DFT results

According to MACE-MPA-0 (machine-learned potential), CdGeIn2Sb4 (I-42m) has a volume of 34.4 Å3/atom.
According to PBEsol, AlCa4Zn2 (R-3m) has a volume of 27.0 Å3/atom.
According to r2SCAN+D3(BJ), C12H12N2Te2 (P-1) has a volume of 11.3 Å3/atom. In the lab, C12H12N2Te2 (P-1) shows a volume of 11.63 Å³/atom (93 K, diffraction).
At the PET-OMat-S+D3(BJ) (machine-learned potential) level, niobium(V) iodide (NbI5) (P-1) (pressurized to 6 GPa) shows a volume of 30.0 Å3/atom. As measured, NbI5 (P-1) at ambient pressure has a volume of 37.95 Å³/atom (diffraction).
At the r2SCAN level, C2LiO2 (C2/m) shows a volume of 10.9 Å3/atom.
According to PET-OMat-S (machine-learned potential), Pt2ZnGa2 (P-3m1) has a volume of 16.8 Å3/atom.
According to PET-MAD-S 1.6 (machine-learned potential), WAs2 (C2/m) (-1.2% biaxial strain in the (100) plane) has a volume of 16.9 Å3/atom.
At the PBEsol level, GdZn2 (Fd-3m) (uniaxial [110] strain of -1%) shows a volume of 18.4 Å3/atom.
According to r2SCAN+rVV10, C5FeSe5 (C2/c) has a volume of 24.6 Å3/atom.
According to r2SCAN, AgIn (Pm-3m) has a volume of 20.7 Å3/atom.
According to PBEsol, 4H hexagonal metallic silver (uniaxial [0001] strain of -2%) has a volume of 16.6 Å3/atom. As measured, unstrained Ag (P63/mmc) has a volume of 18.04 Å³/atom (diffraction).
At the PET-MAD-S 1.6 (machine-learned potential) level, Cd2SnZn2Te5 (Cm) (remark: doubtful: this method may have relaxed the cell to another structure than the given one) shows a volume of 33.5 Å3/atom.
According to LDA, Rb2KNb3O9 (P3m1) (at 6 GPa) has a volume of 12.3 Å3/atom.
At the MACE-MPA-0 (machine-learned potential) level, AlSnV4 (I422) shows a volume of 16.3 Å3/atom.
According to PET-OMAD-S (machine-learned potential), AlGaN4Y2 (C2/m) (uniaxial [010] strain of +0.5%) has a volume of 11.5 Å3/atom.
According to r2SCAN, δ′-dititanium nitride (uniaxial [001] strain of -1.2%) has a volume of 12.5 Å3/atom. Experimentally, unstrained Ti2N (I41/amd) has a volume of 12.58 Å³/atom (diffraction).
At the r2SCAN+rVV10 level, CoSiTa (F-43m) shows a volume of 14.5 Å3/atom.
At the PET-OMat-S (machine-learned potential) level, Cu2Sb-type manganese aluminum germanide (uniaxial [100] strain of -1%) shows a volume of 14.8 Å3/atom. Experimentally, unstrained MnAlGe (P4/nmm) has a volume of 15.15 Å³/atom (diffraction).
According to PBEsol, Ba2Lu2O5 (C2/m) has a volume of 17.5 Å3/atom.
According to PBEsol, As2Na5Rb (Immm) ((010) biaxial strain, ε = +0.5%) has a volume of 31.6 Å3/atom.
At the MACE-MPA-0 (machine-learned potential) level, SSc6 (P-31m) shows a volume of 23.8 Å3/atom.
At the HSE06 level, SrTaH7 (P21/m) shows a volume of 9.9 Å3/atom.
At the MACE-MPA-0 (machine-learned potential) level, AlFeGa (Pmmm) shows a volume of 15.2 Å3/atom.
At the HSE06+D3(BJ) level, F4O2Os (P61) shows a volume of 14.4 Å3/atom.
At the PET-OMat-S+D3(BJ) (machine-learned potential) level, C7H5NO5 (P-1) ((001) biaxial strain, ε = +1.5%) shows a volume of 10.0 Å3/atom. Experimentally, unstrained C7H5NO5 (P-1) has a volume of 10.21 Å³/atom (298 K, diffraction).
At the r2SCAN level, LiAg2TaSe4 (P-42m) shows a volume of 30.3 Å3/atom.
At the PBEsol level, Au5CuIn2 (Pmm2) ((010) biaxial strain, ε = +2%) shows a volume of 17.4 Å3/atom.
According to r2SCAN+rVV10, Li14Mn2O9 (P-3) has a volume of 9.2 Å3/atom.
At the PBEsol level, FeMnNi3 (Cmcm) (pressurized to 5 GPa) (remark: doubtful: it relaxed to a cell whose proportions differ from the given one's by over 8%) shows a volume of 10.3 Å3/atom.
According to r2SCAN, Bi2Mg4N (I4/mmm) has a volume of 20.2 Å3/atom.
According to PBEsol, ClPPd2Sb2 (P21) has a volume of 20.0 Å3/atom.
At the r2SCAN level, Fe6SnGe (P4/mmm) shows a volume of 13.2 Å3/atom.